Computed values

When MgTcO3 (R-3) is calculated with r2SCAN, the volume is 10.7 Å³/atom.
We ran r2SCAN on InTaO2 (P21/c) and found that its volume is 15.6 Å³/atom.
We ran r2SCAN+rVV10 on BiTeS4 (C2) and found that its volume is 27.2 Å³/atom.
We ran r2SCAN on GaSiBO5 (P21/c) and found that its volume is 11.6 Å³/atom.
When YPO4 (P-62m) is calculated with r2SCAN, the volume is 12.6 Å³/atom. In the lab, YPO4 (I41/amd) shows a volume of 11.94 Å³/atom (diffraction).
When Mo3O4F4 (P3m1) is calculated with r2SCAN+rVV10, the volume is 12.8 Å³/atom.
When Sr2TiSiO6 (P21/c) is calculated with r2SCAN+rVV10, the volume is 13.3 Å³/atom.
When PdRu2O4 (P-1) is calculated with r2SCAN, the volume is 11.8 Å³/atom.
When Co6B (Cmcm) is calculated with r2SCAN, the volume is 10.1 Å³/atom.
When TlFeO(CO3) (P63) is calculated with r2SCAN+U, the volume is 14.2 Å³/atom.
We ran r2SCAN+rVV10 on Ag2CdGePo4 (I-4) and found that its volume is 34.8 Å³/atom.
When TiMoGe2 (C2/c) (nonmagnetic calculation) is calculated with r2SCAN, the volume is 16.2 Å³/atom.
When BaSn2AsN (P-1) is calculated with r2SCAN, the volume is 33.6 Å³/atom.
When VOSe (P21/m) is calculated with r2SCAN+rVV10, the volume is 16.6 Å³/atom.
We ran r2SCAN on Sc2Ir (Fd-3m) and found that its volume is 19.2 Å³/atom.
When HfZrWAu (P4/nmm) is calculated with r2SCAN, the volume is 19.1 Å³/atom.
We ran r2SCAN on Ba2Y2S5 (C2/m) and found that its volume is 28.2 Å³/atom.
We ran r2SCAN+rVV10 on HfZrSnO5 (P21/c) and found that its volume is 13.6 Å³/atom.
We ran r2SCAN on ScInN2 (Pm) and found that its volume is 13.4 Å³/atom.
We ran r2SCAN on Zn2In2NbN5 (P21) and found that its volume is 13.7 Å³/atom.
When Ba3Mo2O9 (R-3c) is calculated with r2SCAN+rVV10, the volume is 14.4 Å³/atom.
We ran r2SCAN+U on Sr5Ti5O13 (P-1) and found that its volume is 13.2 Å³/atom.
When Ti2Nb3Fe10Sn5 (Immm) is calculated with r2SCAN, the volume is 14.7 Å³/atom.
We ran r2SCAN on SrTiNb2N5 (C2/m) and found that its volume is 13.1 Å³/atom.
We ran r2SCAN on ZnScNb2N5 (P3m1) and found that its volume is 11.8 Å³/atom.
We ran r2SCAN on BaMgSn2Se6 (Pnma) (nonmagnetic calculation) and found that its volume is 27.6 Å³/atom.
We ran r2SCAN on Mn2CrTeS2 (Ibam) and found that its volume is 22.7 Å³/atom.
We ran r2SCAN on La3AgO5 (I4132) and found that its volume is 19.1 Å³/atom.
We ran r2SCAN on BiAlO3 (P21) and found that its volume is 14.7 Å³/atom.
We ran r2SCAN+rVV10 on Pb3O2 (Pbcm) and found that its volume is 21.5 Å³/atom.
When NaAg2F6 (C2/c) is calculated with HSE06, the volume is 15.1 Å³/atom.
We ran r2SCAN+U+rVV10 on ZnNiSb2O5 (P1) and found that its volume is 15.4 Å³/atom.